First-principles data

At the DFT (r2SCAN) level, Ag2FeTeO6 in P1 shows a calculated energy gap of 0.27 eV.
At the r2SCAN+rVV10 level, TlP6I in C2 shows a calculated energy gap of 0.98 eV.
At the r2SCAN+rVV10 level, Rb2ScF5 in P4/mmm shows a calculated energy gap of 7.22 eV.
According to r2SCAN+rVV10, TiSn2O4 in P42/mbc has a calculated energy gap of 1.18 eV. When TiSn2O4 (P42/mbc) is measured, the optical gap is 1.5 eV (roughly, the onset of the photovoltage, at an unstated temperature, by surface photovoltage spectroscopy, on a powder).
According to GW (G0W0 from HSE06), KTlH2S2 in I4/m has a calculated energy gap of 3.79 eV.
At the hybrid DFT (HSE06) level, ScGaAl2O6 in R3 shows a calculated energy gap of 6.57 eV.
According to hybrid DFT (HSE06), K5AuSb2 in R-3m has a calculated energy gap of 1.48 eV.
According to DFT (r2SCAN), Rb3Bi2Br9 in P1 has a calculated energy gap of 3.72 eV. Experimentally, Rb3Bi2Br9 (orthorhombic, Pnma) has a band gap of 2.62 eV.
According to DFT (PBE), CeOsSi2 in Immm has a calculated energy gap of 0.00 eV.
According to hybrid DFT (HSE06), ScSn2NbO6 in R3 has a calculated energy gap of 2.25 eV.
At the hybrid DFT (HSE06) level, CsLaS2 in R3m shows a calculated energy gap of 3.50 eV.
According to hybrid DFT (HSE06), fluorite CaF2 has a calculated energy gap of 9.35 eV. As measured, it has a band gap of 12.6 eV.
At the DFT (r2SCAN) level, NaRhSnO4 in Imma shows a calculated energy gap of 1.79 eV.
At the DFT (r2SCAN) level, MnOs in Pm-3m shows a calculated energy gap of 0.00 eV.
According to hybrid DFT (HSE06), TlAlSi2S6 in P1 has a calculated energy gap of 4.20 eV.
At the hybrid DFT (HSE06) level, Ba2YGaTe5 in Cmc21 shows a calculated energy gap of 1.09 eV. In experiments on it, the band gap is 1.08 eV (powder, diffuse reflectance).